* Ba5Bi2OSe in P4/mmm: HSE06 calculated direct band gap 1.052 eV, GH 20.78 GPa, Young's modulus (Voigt–Reuss–Hill average) 51.92 GPa, single-crystal elastic constant C11 65.96 GPa, single-crystal elastic constant C12 18.58 GPa, single-crystal elastic constant C13 19.19 GPa
* tetragonal ZrBi2Li2O4Se2 in I4/mmm, No. 139: SCAN0 calculated direct band gap 3.776 eV
* trigonal Sn2Zr2S5Se3 in P3m1, No. 156, at a pressure of 4 GPa: TASK calculated direct band gap 1.878 eV
* tetragonal Cu2SrO2 in I41/amd, No. 141: DD-r2SCANH calculated direct band gap 3.496 eV [experimental value: band gap 3.2 eV (p-type)]
* SrNb2O6 in P-31m, at 7.5 GPa: HSE06@PBE calculated direct band gap 5.752 eV [experimental value: SrNb2O6 (P21/c) at ambient pressure: band gap 4.18 eV (powder, UV-vis diffuse reflectance absorption edge)]
* Sc2In2BN5 in R3m: HSE06 calculated direct band gap 2.470 eV
* hexagonal GaInO3 in P61, No. 169, -2% uniaxial deformation along [0001]: HSE06 calculated direct band gap 3.666 eV, ΔE vs. the undeformed cell 1.664 meV atom⁻¹, applied uniaxial stress (σ > 0 for tension) -1.614 GPa [experimental value: unstrained GaInO3 (β-Ga2O3 type, C2/m): band gap 3.3 eV (approximate)]
* cubic ScF3, -3% uniaxial deformation along [110]: HSE06 calculated direct band gap 9.201 eV
* monoclinic C2H4N2O2 in P21/c, No. 14, at a pressure of 3 GPa: HSE06+D3 calculated direct band gap 4.793 eV, directionally averaged hole effective mass (harmonic mean) 2.303 m_0
* orthorhombic FeLaO3 in Imma, No. 74: ωB97X calculated direct band gap 8.524 eV, max. atomic spin moment ms 4.126 Bohr magnetons [experimental value: FeLaO3 (Pnma): ordered moment 4.6 μB (for Fe)]
* trigonal AlGa7TeSe7 in P3m1, No. 156, at a pressure of 2 GPa: GW (G0W0@r2SCAN) calculated direct band gap 1.978 eV
* tetragonal BiIn2Pd4Zr4Sb in I-4, No. 82, under biaxial strain of +0.5% in the (001) plane: MS0 calculated direct band gap 0.544 eV
* Mo3S4Se2 in Cm: LDA calculated direct band gap 1.235 eV
* triclinic C20H20S2 in P-1, No. 2, at a pressure of 1 GPa: HSE06+D3 calculated direct band gap 3.431 eV
* monoclinic ZnMgO2 in C2/m, No. 12, at a pressure of 16 GPa: r²SCAN calculated direct band gap 3.373 eV [experimental value: ZnMgO2 (alloy, P63mc): band gap 4.5 eV (film)]
* orthorhombic C2N2 in Pbca, No. 61, under biaxial strain of +2% in the (001) plane: HSEsol calculated direct band gap 6.232 eV
* beta-SnSe in Cmcm: HSE06@PBE calculated direct band gap 0.697 eV [experimental value: SnSe (Pnma): smallest direct gap 1.3 eV (bulk)]
* monoclinic Sn2ZnCdCs4 in C2/m, No. 12: revM06 calculated direct band gap 2.013 eV
* monoclinic Mo2W2Se3Te5 in Cm, No. 8, at a pressure of 2 GPa: evGW0@r2SCAN calculated direct band gap 1.415 eV
* orthorhombic SO2Cl2 in Fdd2, No. 43, at a pressure of 1 GPa: ωB97X calculated direct band gap 11.20 eV
* Sr4ZnCdSi4O2S12 in P-4, +3% uniaxial strain along [100]: HSE06 calculated direct band gap 4.393 eV, directionally averaged hole effective mass (harmonic mean) 1.809 m_0, ΔE vs. the undeformed cell 4.100 meV atom⁻¹, applied uniaxial stress (σ > 0 for tension) 1.903 GPa
* monoclinic ZrTeS4 in P2/m, No. 10: rev-vdW-DF2 calculated direct band gap 1.057 eV
* rhombohedral Al7As4Sb3 in R3, No. 146, +2.4% uniaxial deformation along [0001]: DD-RSH-CAM calculated direct band gap 2.224 eV
* Ag3AuO6 in P1: PBEsol calculated direct band gap 0.669 eV